Computed values

Task: estimate the GW (G0W0@PBE) result for Al2GaP3 (Cc) (+3% biaxial strain in the (001) plane).
Answer: calculated bandgap energy 2.01 eV

Task: estimate the PET-MAD-S 1.6 (machine-learned potential) result for the zirconium niobium molybdenum nitride Zr3NbMo2N6 (Cm).
Answer: K_0 253 GPa

Q: What does r²SCAN+rVV10 give for PdFe intermetallic (P4/mmm) (with the lattice vectors of NiFe)?
A: The electronic DOS in a window of about ±0.2 eV centered on the Fermi energy is 0.448 states/eV per atom, the mean Fermi speed is 6.572 10⁵ m/s, the spin polarization near E_F is -47.42 % and the largest local magnetic moment (spin contribution) is 2.906 Bohr magnetons.
Experiment gives unstrained PdFe (alloy, Fm-3m) an ordered moment of 2.85 μB (for Fe).

Q: What does r²SCANh give for ZrHfO4 (P21) (on the lattice of ZrTiO4)?
A: The calculated bandgap energy is 5.55 eV.

Task: estimate the LDA result for the nickel silicide Ni7Si4 (P-6m2) (biaxial ε_∥ = +1%, (0001) plane).
Answer: volume 11.0 Å³/atom

Task: estimate the PET-MAD-S 1.6 (machine-learned potential) result for ordered Sn0.25Si0.25Ge0.5 (R3m) (biaxial ε_∥ = -3%, (0001) plane).
Answer: strain energy 19.03 meV per atom and mean in-plane stress σ_∥ (positive = tensile) -4.263 GPa

Q: What does r²SCAN give for ordered TiSi0.5Ge1.5 (C2) (+1% strain applied along the [001] axis)?
A: The volume is 15.4 Å³/atom.

Q: What does WC give for rammelsbergite (nickel diarsenide) (Pnnm)?
A: The electronic DOS in a window of about ±0.2 eV centered on the Fermi energy is 0.398 states/eV per atom.

Q: What does PBE give for ordered W0.5Mo0.5Si2 (P2) (-2.4% biaxial strain in (001), no Poisson relaxation)?
A: The calculated bandgap energy is 0.00 eV.

Q: What does PBEsol give for Ag5NiSn2 intermetallic (Pm) (biaxial ε_∥ = +1.2%, (100) plane)?
A: The calculated bandgap energy is 0.00 eV.

Task: estimate the PBE+D3(BJ) result for bayerite AlH3O3 (biaxial ε_∥ = -3%, (100) plane).
Answer: first-shell O bond distance (max.) 0.992 Å and out-of-plane strain ε_⊥ for the (100) orientation 0.372 %

Task: estimate the LDA result for Cd3Sc2SiO8 (Cm).
Answer: enthalpy of formation -2.40 eV per atom